Simulation summary

compound  space group  case  experiment  theory  remark  result
Cr2CO  P-6m2  (11-20) surface, 8.2 Å film  -  revPBE  doubtful  calculated band-gap energy 0.00 eV
hcp Co(0001) slab  #194  7.9 Å thin film  -  LDA  -  net magnetic moment μ 1.62 Bohr magnetons per atom
NiAs-type ScTe  #194  vanadium-on-Sc substitution, 1-in-18 doping, with +1% equibiaxial strain parallel to (0001)  -  PET-OMat-S (machine-learned potential)  -  energy of substitution 2.05 eV
SnC  #186  neutral Li interstitial (Li_i), in the tin-rich limit, using a cell of 48 atoms  -  PBE+D3(BJ)  doubtful: it includes the strain energy of another functional's geometry  energy of formation 1.14 eV
Si2GeSn  R3m  (11-20) surface, 6.2 Å film, hydrogen-capped  -  GGA-PBE  -  valence band maximum below the vacuum level 4.77 eV
layered α-LiAlO2  -  -  -  HSE06@PBE  -  calculated band-gap energy 8.07 eV
Au5Cd8  #217  -  -  PBE+D3(BJ)  doubtful  average DOS within approximately ±0.4 eV of the Fermi level 0.215 states/eV per atom
MgCdSi2As4  #82  -  -  GGA-PBEsol  -  reciprocal of the direction-averaged inverse hole effective mass 0.196 mₑ; G_VRH 29.70 GPa; Young's modulus (Voigt–Reuss–Hill average) 77.37 GPa; max. Γ phonon freq. (computed cell) 387.1 cm^-1; energy of mixing ΔE_mix (reference states: CdSiAs2 and MgSiAs2, both in space group I-42d) -1.122 meV per atom; Poisson's ratio (Hill) 0.303
Cd2SnS3  #164  neutral Cd-on-Sn antisite (Cd_Sn), vs. pure elements, 24 atoms/cell  -  r²SCAN  -  energy of formation -0.70 eV
L12 ScPt3(1 1 1) slab  -  4.6 Å thin film  -  r²SCAN  doubtful: it includes the strain energy of another functional's geometry  γ_surf 1.86 J/m2
GeP  #12  freestanding sheet, 1-layer-thick film  -  LDA  -  electron affinity (EA) 4.03 eV
hercynite (FeAl2O4)  -  neutral vacant Al site (Va_Al), 28 atoms/cell  -  GGA-PBEsol  -  avg. 1NN radial relaxation around the defect (+ outward, − inward) 0.202 Å; largest atomic shift in the host crystal 0.259 Å
RuCoSi2(1 1 0) slab  #123  8.2 Å thin film  -  GGA-PBEsol  -  E_vac − E_F 4.80 eV
C  #166  freestanding sheet, 1-layer-thick film  C (graphene monolayer, P63/mmc): work function = 4.4 eV (monolayer, UPS)  LDA  doubtful  E_vac − E_F 4.48 eV
V2CB  -  (110) thin film, film thickness ~8 Å, {100}-oriented with respect to the parent cubic axes  -  GGA-PBEsol  -  E_vac − E_F 4.59 eV
Li4NH  #88  -  a = 4.877, c = 9.877 Å (293 K, diffraction)  r²SCAN  -  unit-cell parameter a 4.832 Å; lattice parameter c 9.832 Å; crystallographic density D_x 1.238 g/cm^3; ⟨d_NN⟩ 1.940 Å; shortest interatomic distance 1.926 Å